First-principles data

cesium copper tribromide (space group I4/mcm)
functional: HSEsol
cell volume per atom: 29.9 Å3/atom
expt.: CsCuBr3 (C2221): volume 30.98 Å³/atom (diffraction)

CaMnN2 (space group R-3m)
functional: r2SCAN
maximum local moment m_max: 2.76 μB
magnetisation μ0M: 0.00 T

thallium cadmium chloride (space group Pnma)
functional: r2SCAN
B0: 25 GPa

Ta2Mo2O11 (space group R-3m)
functional: r2SCAN+D4
computed electronic band gap: 3.11 eV

NaAuS2 (space group Pmmm)
functional: HSE06
cell volume per atom: 23.3 Å3/atom

Ag2AlCrO4 (space group R-3m)
functional: r2SCAN+U
magnetic moment: 0.00 μB per atom

Sr2BeN2 (space group I4/mmm)
functional: a learned potential, on a structure that the potential relaxed and DFT didn't
volume of the MLFF-optimized structure without DFT optimization: 17.07 Å3/atom
ΔEf with both energy and relaxation from an ML potential instead of DFT: -0.942 eV/atom
energy relative to competing phases from a machine-learning potential, on a geometry optimized with the potential but not with DFT: -40 meV atom⁻¹

MgIrPdGa (space group F-43m)
functional: r2SCAN
magnetic moment: 0.00 μB per atom